Q: What does DFT (PBEsol) give for N substituting for O in MgO (Fm-3m) (1 in 16)?
A: The lattice constant a is 4.223 Å, the mean distance from the doped site to its 6 nearest neighbours is 2.127 Å and the change in volume per atom is 0.970 %.

Task: estimate the DFT (PBEsol) result for zirconium diphosphide (ZrP₂) (Pnma, No. 62).
Answer: lattice constant a 6.419 Å, lattice constant b 3.476 Å, lattice constant c 8.724 Å, density 5.227 g/cm³, mean distance to the nearest neighbour 2.579 Å and shortest distance between two atoms 2.363 Å
When it is measured, a = 6.493, b = 3.512, c = 8.743 Å (distorted PbCl2 type, orthorhombic, Pnma setting, powder XRD, on the paper's own axes) and the density is 5.098 g/cm³ (X-ray).